DFT results

Compound & Symmetry & Case & Method & Remark & Volume [Å³/atom] & experiment \\
\hline
CO$_{2}$ & Pa$\bar{3}$, no. 205 & +1.5% uniaxial strain along [110] & r2SCAN+D3(BJ) & - & 13.6 & unstrained CO2 (Pa-3): volume 14.82 Å³/atom (150 K, diffraction) \\
Zn2Ag4Si2SeSTe6 & P1, No. 1 & - & PBEsol & - & 27.1 & - \\
W2SSeTe2 & P3m1, trigonal & - & rev-vdW-DF2 & - & 22.2 & - \\
LaAg2O4 & I41/a & +1.5% biaxial strain in the (001) plane & PBEsol & - & 13.7 & - \\
fluorite-type Al$_{2}$Pt & Fm$\bar{3}$m, no. 225 & +1% uniaxial strain along [111] & r2SCAN & - & 17.2 & unstrained Al2Pt (Fm-3m): volume 17.20 Å³/atom (diffraction) \\
ordered Ga$_{0.5}$Al$_{0.5}$Se & P$\bar{6}$m2, no. 187 & - & r2SCAN+D3(BJ) & - & 24.7 & - \\
TaNbVO$_{6}$ & P4$_{2}$nm, no. 102 & - & r2SCAN & not the ground state & 11.5 & - \\
SC16 GaAs & Pa$\bar{3}$, no. 205 & +0.8% biaxial strain in the (001) plane & bond-order (force field) & - & 21.1 & unstrained GaAs (F-43m): volume 22.59 Å³/atom (diffraction) \\
LiNCO & Cmcm & - & HSE06+D3 & - & 10.5 & - \\
RhIrBaO$_{6}$ & P312, no. 149 & at 2 GPa & r2SCAN & - & 14.6 & - \\
Zn$_{3}$Sn$_{2}$CaO$_{6}$ & P4mm, no. 99 & - & LDA & - & 15.1 & - \\
RbSbV$_{2}$O$_{6}$ & I$\bar{4}$2m, no. 121 & at 9 GPa & PBEsol & doubtful & 10.7 & - \\
Ga$_{2}$AgPt$_{4}$Fe & P4/mmm, no. 123 & - & PBEsol & not the ground state & 14.6 & - \\
NiPt$_{2}$Ir$_{3}$ & C2/m, no. 12 & - & MACE-MPA-0 (machine-learned potential) & - & 14.3 & - \\
MnAgIn2Te4 & I-42m & - & HSE06 & - & 35.3 & - \\
NaCl-type CdTe & - & -1.5% biaxial strain in the (111) plane & PET-MAD-S 1.6 (machine-learned potential) & - & 27.7 & unstrained CdTe (F-43m): volume 34.01 Å³/atom (diffraction) \\